DFT-HSE06 predicts that Ca1 O3 Ti1 in R3c has a calculated electronic band gap of 4.22 eV. Measurements on Ca1 O3 Ti1 (Pnma) find a band gap of 3.4 eV (ceramic, approximate).
DFT-PBEsol predicts that Pd3 Si2 in R-3m (ε_biax = -2.4% in the (0001) plane) (remark: doubtful) has a strain energy E_s of 14.97 meV per atom.
DFT-HSE06 predicts that Cd4 Mg1 O5 in I4/m has a calculated minimum direct band gap of 2.610 eV.
DFT-PBEsol gives Cu1 Ti4 Zn1 in P4/mmm a ΔE_f of -0.15 eV/atom.
DFT-HSE06 predicts that Mo1 V1 in P4/nmm has a calculated electronic band gap of 0.00 eV.
DFT-r2SCAN predicts that Pd1 Pt1 Zr4 in P4/mmm has a density of 9.223 g/cc, a mean nearest-neighbour (NN) spacing of 2.898 Å, a lattice parameter along the a axis of 3.352 Å, a unit-cell parameter c of 10.68 Å and an average Pt-site bond length (12 nearest neighbors) of 3.043 Å.
PBEsol+DMFT gives Hf5 Pd1 in P4/mmm a largest screened d-shell local moment in the paramagnetic phase of 0.008 Bohr magnetons, a max. instantaneous d moment of 0.788 Bohr magnetons and a quasi-particle mass in units of the bare band mass of 1.001.
PET-MAD-S 1.6 (machine-learned potential) predicts that Mo2 N4 Ru2 Ti1 V3 in C2 has an aggregate shear-wave velocity V_S of 3.634 km s⁻¹ and a Debye temperature (elastic) of 541.0 K.
DFT-PBEsol gives Cu2 Ga1 Sc1 in P4/mmm an orientation-averaged ρλ product of 12.35 10⁻¹⁶ Ω m², a bulk resistivity × MFP, basal plane of 12.01 10⁻¹⁶ Ω m², a bulk resistivity × MFP, c direction of 13.07 10⁻¹⁶ Ω m², a Poisson's ratio ν_H in the Hill approximation of 0.390, a v_L (polycrystal) of 4.527 km s⁻¹ and an aggregate shear-wave velocity V_S of 1.920 km s⁻¹.
WC gives B1 N4 P1 Si1 in R3 a hole conductivity effective mass (directional harmonic mean) of 1.078 m0.
HISS+SOC gives Al1 Nb1 Ti1 W1 in P4mm a calculated electronic band gap of 0.00 eV.
DFT (LDA) gives V2MoO8 in Cmm2 a cell volume per atom of 12.3 Å³/atom. Experiment gives it a volume of 13.18 Å³/atom (diffraction).